DFT results

Pt2AuZn6 (C2/m) by HSE12s -> calculated VBM–CBM gap 0.00 eV
orthorhombic Zn₃Au₅PdMg₃ (Imm2) by optB88-vdW -> calculated VBM–CBM gap 0.00 eV
Cd5STeSe3 (Cm) by MACE-MPA-0 (machine-learned potential) (remark: doubtful: the cell and its end members may not have kept one structure) -> alloy formation enthalpy from the I4/m parent compounds Cd₅SSe₄ and Cd₅STe₄ 9.607 meV atom⁻¹
cubic ZnPdTi₂ (F4̄3m), Ga substitutional on Zn, sublattice concentration 1/8 by SOGGA -> mean density of states in a window of roughly ±0.4 eV centred on E_F 0.863 states/eV per atom, spin polarization around the Fermi energy 72.00 %, total spin magnetic moment of the cell 17.1 Bohr magnetons, largest local magnetic moment (spin contribution) 1.081 Bohr magnetons
trigonal Ru₂SrO₆ (P3̄1m) by r²SCAN -> unit cell dimension a 5.257 Å, length of lattice vector c 5.116 Å [experiment: a = 5.206, c = 5.235 Å (295 K, powder diffraction)]
monoclinic TiPbO₃(010) (C2/m), d_slab = 3.8 Å by PBEsol -> E_vac − E_VBM 5.51 eV [experiment: TiPbO3 (P4mm): ionisation energy 6.9 eV (valence band maximum relative to vacuum)]
orthorhombic Cd₂MgSeTe₂ (Imm2), Ga substitutional on Cd (next to 2 Se and 2 Te), sublattice concentration 1/10 by r²SCAN+SOC (remark: doubtful: it includes the strain energy of another functional's geometry) -> substitution energy E_sub 1.27 eV
trigonal In₃N₂As (P3m1), P substitutional on As (site 2 of 2), sublattice concentration 1/6 by r²SCAN -> substitution energy E_sub -0.26 eV
rhombohedral GaPdRu₂Sc₄(112̄0) (R3̄m), d_slab = 11.4 Å by HSE06 -> WF 3.84 eV
tetragonal SnHgK₂Se₄ (I4̄2m), neutral missing Hg atom, 32-atom simulation cell by HISS -> calculated maximum gap around the Fermi energy 1.567 eV, calculated energy separation between the highest filled and lowest empty states 0.906 eV, total spin magnetic moment of the cell 2 Bohr magnetons, largest local magnetic moment (spin contribution) 0.350 Bohr magnetons [experiment: undoped SnHgK2Se4 (tetragonal): band gap 2.01 eV]
La2Rh (R-3m) by PET-OMat-S (machine-learned potential) -> elastic constant C44 15.01 GPa, Hill-averaged Poisson ratio 0.279, longitudinal sound speed in the polycrystalline material 2.298 km/s, aggregate shear-wave velocity V_S 1.272 km/s, θ_D from elastic constants 132.0 K
tetragonal BiAgRb₂Cl₆(100) (I4/m), d_slab = 7.3 Å by r²SCAN -> calculated VBM–CBM gap 3.11 eV
MnGa3 (P42/mnm) by PBEsol+DMFT -> largest persistent d-electron local moment in the paramagnet 0.800 Bohr magnetons, highest instantaneous on-site magnetic moment of the d electrons 2.047 Bohr magnetons
cubic AlNi₄U (F4̄3m), neutral antisite U on the Ni sublattice, 24-atom supercell, referenced to the pure elements by r²SCAN -> formation energy 1.49 eV
trigonal ordered Mg₀.₅Zn₁.₅RhSi (P3m1), As substitutional on Si (site 1 of 2), sublattice concentration 1/8 by BEEF-vdW -> mean density of states in a window of roughly ±0.4 eV centred on E_F 0.213 states/eV per atom
CuGaGe (F-43m) by PBEsol -> elastic constant C44 30.69 GPa, Hill-averaged Poisson ratio 0.375, longitudinal sound speed in the polycrystalline material 4.266 km/s, aggregate shear-wave velocity V_S 1.908 km/s, θ_D from elastic constants 253.5 K